Task: estimate the PBEsol result for BAlN₂ [R-3m].
Answer: mass density 4.023 g/cc, nearest-neighbor distance averaged over all atoms 1.861 Å, lattice parameter a 2.677 Å, c-axis length 13.13 Å and mean bond length between the B site and its 6 nearest neighbours 1.827 Å

Q: What does GFN1-xTB (tight binding) give for BN [F-43m] (-2% biaxial strain in the (110) plane)?
A: The directionally averaged hole effective mass (harmonic mean) is 0.751 m_0, the E_strained − E_unstrained is 15.40 meV per atom and the direction-averaged in-plane stress σ_ip (positive for tension) is -21.68 GPa.

Task: estimate the LDA result for Nb₂TaCN₂ [P-6m2].
Answer: mean density of states in a window of roughly ±0.2 eV centred on E_F 0.403 states/eV per atom

Q: What does MACE-MPA-0 (machine-learned potential) give for RuVN2 [P-6m2]?
A: The cell volume per atom is 9.2 Å³/atom.

Q: What does WC give for wurtzite boron phosphide [P6₃mc] (uniaxially strained by +2% along [0001])?
A: The calculated lowest direct bandgap is 2.799 eV.
In experiments on BP (F-43m), the smallest direct gap is 4.25 eV (film, photo- and electroreflectance).

Q: What does LDA give for SnH₂ [I4/mmm]?
A: The cell volume per atom is 11.8 Å³/atom.

Task: estimate the PET-OMat-S+D3(BJ) (machine-learned potential) result for zincblende cadmium sulfide [F-43m].
Answer: direction-averaged lattice contribution to the thermal conductivity at 300 K 15.55 W/(m·K) and mean κ_lat of the monoisotopic crystal at T = 300 K 16.49 W/(m·K)
In experiments on CdS (hexagonal, P63mc), the thermal conductivity is 15.9 W/(m K) (single crystal, 298 K).

Task: estimate the PW91 result for AlInO₃ [R3m].
Answer: lowest zone-center optical phonon frequency (negative if imaginary) 177.6 1/cm